Calculated properties

With optB86b-vdW, we obtain for orthorhombic indium oxyhydroxide in Pmn2₁, No. 31 a cell volume per atom of 10.2 Å^3/atom. Experimentally, InO(OH) (Pmn21) has a volume of 9.80 Å³/atom (diffraction).
Calculations on orthorhombic CsCuThSe₃ in Cmcm, No. 63 with r2SCAN+rVV10 yield a magnetization M of 0.00 Bohr magnetons per atom.
Calculations on orthorhombic Tc₃BeAlSi₄ in Imm2, No. 44 with r²SCAN yield a magnetization M of 0.00 Bohr magnetons per atom.
Calculations on cubic Li₂AgP in F4̄3m, No. 216 with HSE yield a theoretical E_g^dir of 0.97 eV and a ρ_calc of 4.44 g/cc.
Calculations on cubic perovskite rubidium magnesium fluoride with HSE yield a magnetization M of 0.00 Bohr magnetons per atom.
Calculations on tetragonal lanthanum oxybromide in P4/nmm, No. 129 with r²SCAN yield a high-frequency dielectric constant ε_∞ of 4.37.
With HSE, we obtain for Tl2Te3 in Cc a theoretical E_g^dir of 1.17 eV. When Tl2Te3 (C2/c) is measured, the band gap is 0.7 eV.
With r²SCAN, we obtain for LiZnVO4 in Cmcm a cell volume per atom of 11.2 Å^3/atom.
With G0W0 with the Bethe-Salpeter equation (from r2SCAN), we obtain for MgTi5As2O16 in Cmmm a theoretical optical gap E_opt from G_0W_0 plus the Bethe-Salpeter equation of 3.15 eV, a lowest direct excitonic transition energy from G₀W₀ and the Bethe–Salpeter equation of 3.15 eV and a theoretical electron–hole binding energy counted in the optical gap E_opt of 0.35 eV.
Calculations on rhombohedral Li₂V₃Os₃ in R32, No. 155 with r²SCAN yield a cell volume per atom of 12.8 Å^3/atom.
Calculations on CaMgSi in F-43m with r2SCAN+rVV10 yield a static dielectric constant ε_0 of 15.1.
Calculations on Cs2P3 in Fmmm with r²SCAN yield a cell volume per atom of 36.3 Å^3/atom. In experiments on Cs2P3 (Fmmm), the volume is 35.29 Å³/atom (diffraction).
Calculations on K3Ba2Bi3 in I4cm (temperature: 300) with Boltzmann equation in PET-MAD, on a structure that the potential relaxed and DFT didn't yield a direction-averaged lattice thermal conductivity at room temperature from the phonon BTE with a machine-learning interatomic potential of 0.55 W m-1 K-1, a highest principal lattice thermal conductivity at room temperature from the Peierls–Boltzmann equation with a machine-learned force field of 0.63 W m-1 K-1, a smallest eigenvalue of κ_lat (ML potential, phonon BTE, T = 300 K) of 0.39 W m-1 K-1, a ratio of maximum to minimum directional lattice thermal conductivity at room temperature from the Boltzmann transport equation with a machine learning interatomic potential of 1.60, an orientation-averaged phonon thermal conductivity at room temperature excluding phonon-isotope scattering (BTE with MLIP force constants) of 0.55 W m-1 K-1 and an avg. phonon linewidth/frequency (300 K, BTE, ML potential) of 3.9 %.
With r2SCAN, for the best-conducting or the mean polarisation, we obtain for NaCu4Sb2 in R-3m (remark: above a zero of ε1 at 1.38 eV that is too damped to count) a lowest plasmon resonance energy (max-conductivity or avg. polarization) of 14.03 eV.
With a learned potential, quasi-harmonic to first order, on a structure that the potential relaxed and DFT didn't, we obtain for Ti₂PbC MAX phase a MLIP-predicted CLTE at room temperature, averaged over the three axes of 8.3 ppm/°C, an average linear CTE (300–1000 K, MLIP) of 9.2 ppm/°C, a Grüneisen parameter γ at room temperature (MLIP) of 1.45, a constant-volume temperature derivative of pressure at room temperature from a machine-learned force field of 3.23 MPa/K, a linear thermal expansion coefficient along the a axis at room temperature from a machine-learning potential of 7.8 ppm/°C and a coefficient of thermal expansion in the b direction at room temperature calculated with a machine learning interatomic potential of 7.8 ppm/°C.
With r2SCAN+U, we obtain for tetragonal lanthanum nickel manganite in I4/m, No. 87 a ρ_calc of 6.98 g/cc and a decomposition energy ΔE_d (compound minus competing phases) of 5 meV/atom.